DFT results

PBE+D3 predicts that rhombohedral Ag<sub>5</sub>IO<sub>6</sub> (R-3c) has a lattice constant a of 5.896 Å and a lattice constant c of 32.815 Å. As measured, Ag5IO6 (R-3c) has a = 5.937, c = 32.147 Å (diffraction).
DFT (LDA) predicts that pyrite-type ZnS<sub>2</sub> has a computed band gap of 1.24 eV. As measured, ZnS2 (Pa-3) has a band gap of 2.7 eV.
rev-vdW-DF2 predicts that tetragonal Rh<sub>2</sub>VSn (I4/mmm) has a spin moment of V of 1.07 μB.
MS2 predicts that orthorhombic Cs<sub>2</sub>HgCl<sub>4</sub> (Pnma) has a lattice constant a of 9.924 Å, a lattice constant b of 7.596 Å and a lattice constant c of 13.816 Å. When it is measured, a = 9.82, b = 7.607, c = 13.422 Å (orthorhombic, 300 K, powder XRD, on the paper's own axes).